DFT results

At the DFT (PBEsol) level, SrY2F8 (C2/m) shows a B0 of 87 GPa.
At the MACE-MPA-0 (machine-learned potential) level, La3Y3InGa2Ge3 (C2) shows a B0 of 59 GPa.
At the PET-OMAD-S (machine-learned potential) level, Ca10CuAg (I4/mmm) shows a B0 of 22 GPa.
According to PET-MAD-S 1.6 (machine-learned potential), In3NPSb (P3m1) has a B0 of 63 GPa.
At the DFT (PBEsol) level, FrCdI3 (Pm-3m) shows a B0 of 23 GPa.
According to r2SCAN meta-GGA, wurtzite GeC (P63mc) has a B0 of 188 GPa.
According to rVV10, Hf2Ti2Se5S3 (P1) has a B0 of 37 GPa.
At the PET-OMAD-S (machine-learned potential) level, ordered GeTe0.5Se0.5 (Pm) shows a B0 of 42 GPa. Experimentally, GeTe0.5Se0.5 (alloy, R3m) has a bulk modulus of 43 GPa (synchrotron powder XRD in a diamond anvil cell).